Computed values

WS2 [P63/mmc], -1% biaxial strain in the (0001) plane by PBE+D3(BJ) => volume 17.1 Å³ per atom [measured: unstrained WS2 (P63/mmc): volume = 17.68 Å³/atom (diffraction)]
TiVSi4 [Amm2] by SevenNet-0 (machine-learned potential) => formation energy -0.48 eV per atom
InGaAlP3 [P3m1], +2% biaxial strain in the (0001) plane by r²SCAN => volume 22.8 Å³ per atom
NbC [Fm-3m], on the lattice of VC by WC => density of states within about 0.2 eV of the Fermi level 0.288 states/eV per atom, mean Fermi velocity 9.549 10⁵ m/s
W2S3Se, 2D sheet by HSE (remark: doubtful) => electron affinity 3.43 eV
TaNb3P4 [Pmm2], +1.2% biaxial strain in the (010) plane by r²SCAN => energy relative to the unstrained cell 4.512 meV/atom, mean in-plane stress, positive in tension 3.860 GPa
B20 NiSi [P213] by revPBE => density of states within about 0.2 eV of the Fermi level 0.343 states/eV per atom
NaCdSb [P4/nmm] by PET-OMAD-S (machine-learned potential) => elastic constant C44 10.72 GPa, Poisson's ratio (Hill average) 0.314, longitudinal speed of sound in a polycrystal 2.927 km/s, transverse speed of sound in a polycrystal 1.523 km/s, elastic Debye temperature 169.2 K [measured: NaCdSb (Pnma): longitudinal speed of sound = 2.84 km/s (at room temperature, by ultrasonic echoes), transverse speed of sound = 1.564 km/s (ceramic, measured speed of sound)]